DFT results

When Hf1 Si6 Ta1 V1 (P2) is calculated with vdW-DF-cx (remark: doubtful: it includes the strain energy of another functional's geometry), the energy of formation is -0.51 eV per atom.
We ran MACE-MPA-0 (machine-learned potential) on Br3 Cs1 (R-3m) and found that its energy of formation is -1.15 eV per atom. Experiment gives Br3 Cs1 (Pnma) a formation enthalpy of -432.6 kJ/mol (298.15 K, National Bureau of Standards evaluation of measurements).
We ran GGA-PBEsol on B3 N2 P1 (I-4m2) and found that its energy of formation is -0.62 eV per atom.
When I6 Li1 Rb1 Te1 (P312) is calculated with r2SCAN+D3(BJ), the energy of formation is -0.99 eV per atom.
When Ca1 O6 Sb2 (C2/m) is calculated with r²SCAN, the energy of formation is -1.94 eV per atom.
When Ga1 Mg2 Si1 (Amm2) is calculated with SevenNet-l3i5 (machine-learned potential), the energy of formation is -0.05 eV per atom.
We ran HSE on Fe1 Ni4 Pt4 (I4/mmm) (remark: doubtful) and found that its energy of formation is -0.37 eV per atom.
We ran GGA-PBEsol on BaSrMo2O8 (Pm) and found that its energy of formation is -2.53 eV per atom.